First-principles data

According to HSE03, a sulfur atom occupying a chlorine lattice site (S_{Cl}) in CaCl2 (R-3m) (1-in-32 replacement) has a theoretical largest gap near EF of 4.563 eV, a theoretical highest occupied to lowest unoccupied eigenvalue gap of 1.447 eV, a net spin magnetic moment per cell of 1 μB and a maximum local spin moment of 0.494 μB. Experiment gives undoped CaCl2 (Pnnm) a band gap of 10.5 eV (single crystal, XPS and quantum yield). According to AM05, an aluminum atom occupying a lead lattice site (Al_{Pb}) (site 1 of 3) in Pb5SeTe4 (R-3m) (6.67% Al substitution) has a theoretical largest gap near EF of 0.555 eV and a theoretical highest occupied to lowest unoccupied eigenvalue gap of 0.000 eV. According to HSE, a magnesium atom occupying a zinc lattice site (Mg_{Zn}) (site 1 of 5) in Cd5Zn5S2Te8 (P1) (1-in-10 replacement) has a theoretical largest gap near EF of 1.254 eV and a theoretical highest occupied to lowest unoccupied eigenvalue gap of 1.254 eV. According to PBE0@PBE, a nanosheet of BN (in-plane strain εxx = εyy = +1.6%) has a theoretical largest gap near EF of 6.364 eV and a theoretical highest occupied to lowest unoccupied eigenvalue gap of 6.364 eV. At the HSE06@PBE level, a neutral silicon antisite on the tin site (Si_{Sn}) in SnSiC2 (P63mc) (32-site supercell) shows a theoretical largest gap near EF of 1.951 eV and a theoretical highest occupied to lowest unoccupied eigenvalue gap of 1.951 eV. At the HSE level, SiGe (P3m1) shows a theoretical largest gap near EF of 1.171 eV and a theoretical highest occupied to lowest unoccupied eigenvalue gap of 1.171 eV. When Si0.5Ge0.5 (alloy, amorphous) is measured, the optical gap is 1.45 eV (film, hydrogenated a-Si,Ge:H, about 50 at.% Ge, glow discharge, Tauc plot). At the HSE level, Al2NP (P3m1) (+1% biaxial strain in the (0001) plane, indexed on the ordered cell) shows a theoretical largest gap near EF of 0.265 eV and a theoretical highest occupied to lowest unoccupied eigenvalue gap of 0.265 eV. According to TPSS, a neutral lead vacancy defect (v_{Pb}) in B1 PbS (32-site supercell) has a theoretical largest gap near EF of 0.435 eV and a theoretical highest occupied to lowest unoccupied eigenvalue gap of 0.000 eV. Experimentally, undoped PbS (NaCl type, Fm-3m) has a band gap of 0.42 eV. According to GGA-PBEsol, a neutral N vacancy (next to 3 Al and 1 In) in In2GaAl3N6 (Cm) (36-atom cell) has a theoretical largest gap near EF of 1.986 eV and a theoretical highest occupied to lowest unoccupied eigenvalue gap of 0.000 eV. At the r²SCAN level, Sn3GeO8 (P2/m) shows a theoretical largest gap near EF of 1.572 eV and a theoretical highest occupied to lowest unoccupied eigenvalue gap of 1.572 eV. At the WC level, Rb3NbO8 (I-42m) shows a theoretical largest gap near EF of 2.852 eV and a theoretical highest occupied to lowest unoccupied eigenvalue gap of 2.852 eV. At the r²SCAN level, a phosphorus atom occupying an oxygen lattice site (P_{O}) (next to 1 Si) in HfSiO4 (P-6m2) (1-in-24 replacement) shows a theoretical largest gap near EF of 2.274 eV and a theoretical highest occupied to lowest unoccupied eigenvalue gap of 1.647 eV. When undoped HfSiO4 (amorphous) is measured, the band gap is 6.0 eV. According to r2SCAN+D3(BJ), a neutral oxygen vacancy defect (v_{O}) in MgSn3O4 (I4mm) (32-site supercell) has a theoretical largest gap near EF of 0.700 eV and a theoretical highest occupied to lowest unoccupied eigenvalue gap of 0.700 eV. According to LDA, BaSrTiSnO6 (Pmm2) has a theoretical largest gap near EF of 3.046 eV and a theoretical highest occupied to lowest unoccupied eigenvalue gap of 3.046 eV. At the RPBE+U level, a nickel atom occupying a lithium lattice site (Ni_{Li}) (site 3 of 3) in Li7TaO6 (R3) (14.3% Ni substitution) (remark: doubtful) shows a theoretical largest gap near EF of 3.590 eV. At the r²SCAN level, a neutral Li interstitial in NaH (Fm-3m) (32-atom cell) shows a theoretical largest gap near EF of 4.297 eV and a theoretical highest occupied to lowest unoccupied eigenvalue gap of 0.000 eV. According to GGA-PBEsol, a neutral H interstitial in Mg2TiSnO6 (R3) (40-atom cell) has a theoretical largest gap near EF of 3.022 eV and a theoretical highest occupied to lowest unoccupied eigenvalue gap of 0.000 eV. According to GGA-PBEsol, calcite-type CoCO3 has a theoretical largest gap near EF of 0.995 eV and a theoretical highest occupied to lowest unoccupied eigenvalue gap of 0.253 eV. At the HSEsol level, Cu2Bi2Al2S3Cl8 (P63/m) shows a theoretical largest gap near EF of 2.184 eV and a theoretical highest occupied to lowest unoccupied eigenvalue gap of 2.184 eV. At the r²SCAN level, a sulfur atom occupying a tellurium lattice site (S_{Te}) in cubic Rb2Te (1-in-8 replacement) shows a theoretical largest gap near EF of 2.228 eV and a theoretical highest occupied to lowest unoccupied eigenvalue gap of 2.228 eV. In experiments on undoped Rb2Te (phase not stated), the band gap is 3.3 eV. At the HSE06@PBE level, a sodium atom occupying a lithium lattice site (Na_{Li}) (next to 5 Li and 4 N) in Li16Nb2N8O (R-3) (1-in-16 replacement) shows a theoretical largest gap near EF of 4.379 eV and a theoretical highest occupied to lowest unoccupied eigenvalue gap of 4.379 eV. At the HSE level, Ge2Si3C5 (P3m1) shows a theoretical largest gap near EF of 2.693 eV and a theoretical highest occupied to lowest unoccupied eigenvalue gap of 2.693 eV. According to LDA, a neutral Hf interstitial in 1T-HfS2 (P-3m1) (27-atom cell) has a theoretical largest gap near EF of 0.395 eV and a theoretical highest occupied to lowest unoccupied eigenvalue gap of 0.000 eV. In experiments on undoped HfS2 (1T octahedral layered, P-3m1), the band gap is 1.96 eV. At the HSE06@PBE level, a neutral tellurium vacancy defect (v_{Te}) (site 1 of 5) in Bi2Sb2STe5 (Cm) (30-site supercell) shows a theoretical largest gap near EF of 0.469 eV and a theoretical highest occupied to lowest unoccupied eigenvalue gap of 0.469 eV.